Simulation summary

Compound  Space group  Case  Method  Remark  Result  measured
Ti3SnC  Pm-3m  -  DFT (LDA)  -  E_f -0.69 eV/atom  -
tetragonal Ga2GeS  I-42d, #122  -  DFT-PBEsol  -  lowest zone-center optical phonon frequency (negative if imaginary) 70.93 1/cm  -
orthorhombic Al2In2PAsSb2  Fmm2, #42  -  DFT-PBEsol  -  atomic volume 27.7 Å^3/atom  -
orthorhombic copper germanium telluride (Cu2GeTe3)  Imm2, #44  -  DFT-PBEsol  -  D_calc 6.146 g/cm3; average nearest-neighbor distance ⟨dNN⟩ 2.546 angstrom; lattice constant a 4.272 angstrom; b 12.56 angstrom; cell parameter along the c axis 5.866 angstrom; ⟨dNN⟩ (Te site, 4-fold coordination) 2.576 angstrom  a = 4.212 Å (X-ray powder diffraction, on the paper's own axes); Cu2GeTe3 (phase not stated): density = 5.95 g/cm³ (300 K)
orthorhombic LaLuS3  Cmcm, #63  -  DFT-r2SCAN  -  E_f -2.48 eV/atom  -
cubic Mo3Rh  Pm-3n, #223  -  OFR2  -  density of electronic states g(E) within roughly 0.2 eV on either side of the Fermi level 1.307 states/eV per atom  -
monoclinic MgMn3SeSTe2  Pm, #6  using the MgCd3SeSTe2 cell parameters  DFT-r2SCAN  -  maximum atom-resolved spin moment 4.575 Bohr magnetons  -
hexagonal W5MoN6  P-6m2, #187  -  DFT-HSE06  -  calculated energy gap 0.00 eV  -
orthorhombic LaZn2InGe  Imm2, #44  -  PBEsol+D3(BJ)  -  calculated energy gap 0.00 eV  -
tetragonal MgIn2SnAs4  I-42m, #121  -  evGW0@r²SCAN  -  calculated smallest direct gap 0.929 eV  -
SeOF2  P21/m  at 2 GPa  HSE06+D3  -  lattice constant a 3.971 angstrom; b 7.111 angstrom; cell parameter along the c axis 4.449 angstrom; D_calc 3.740 g/cm3; average nearest-neighbor distance ⟨dNN⟩ 1.668 angstrom; minimum distance from F to its nearest neighbors 1.756 angstrom  -
tetragonal MgLaGa2  P4/mmm, #123  -  DFT-HSE06  doubtful  Fermi velocity averaged over the Fermi surface 7.613 10⁵ m/s  -
trigonal W2Sn2SSe7  P3m1, #156  -  HISS  -  calculated energy gap 0.00 eV  -
triclinic AlPOS3  P1, #1  -  DFT (LDA)  doubtful  orientationally averaged effective hole mass (harmonic average) 1.252 m_0  -
tetragonal LuBiO2I2  P4mm, #99  -  HSE06+D3(BJ)  -  B0 43 GPa  -
GeSi3  P-4m2  at 1.5 GPa  PET-MAD-S 1.6 (machine-learned potential)  -  atomic volume 20.4 Å^3/atom  -
tetragonal Mg2Y2CuAu3  I4mm, #107  -  DFT-PBEsol  -  atomic volume 19.5 Å^3/atom  -
trigonal V4Au2CN  P-3m1, #164  -  DFT (LDA)  -  atomic volume 11.7 Å^3/atom  -
orthorhombic VSi  Pnma, #62  -  optB88-vdW  doubtful: it includes the strain energy of another functional's geometry  E_f -0.30 eV/atom  -
cubic MgHfIrZn  F-43m, #216  -  DFT-r2SCAN  -  room-temperature resistivity 27.4 μΩ-cm  -
monoclinic Bi2SO6  C2/c, #15  -  r²SCAN+D3(BJ)  -  calculated energy gap 3.35 eV  -
tetragonal LaTi2Ge4  I4/mmm, #139  -  HISS  -  calculated energy gap 0.00 eV  -
monoclinic Sr2CaPbTe4  P2/m, #10  +1.5% uniaxial deformation along [001]  evGW0@r²SCAN  -  calculated energy gap 3.00 eV  -
orthorhombic La2PtCu  Amm2, #38  -  LDA (VWN)  -  density of electronic states g(E) within roughly 0.2 eV on either side of the Fermi level 0.955 states/eV per atom; Fermi velocity averaged over the Fermi surface 3.482 10⁵ m/s  -